Simulation summary

1. CdZrNAs (space group R-3m, #166): PET-OMat-S (machine-learned potential) mean atomic volume 18.2 Å³/atom
2. AgCNS (space group R3m, #160): PBEsol mean atomic volume 21.7 Å³/atom [measured: AgCNS (C2/c): volume 18.00 Å³/atom (293 K, diffraction)]
3. Sc4As3Se (space group Cmmm, #65): MS-B86bl mean atomic volume 20.8 Å³/atom
4. rhombohedral LaAlO3 (space group R-3c), -3% biaxial strain in the (0001) plane: vdW-DF-cx mean atomic volume 10.4 Å³/atom [measured: unstrained LaAlO3 (R-3c): volume 11.05 Å³/atom (diffraction)]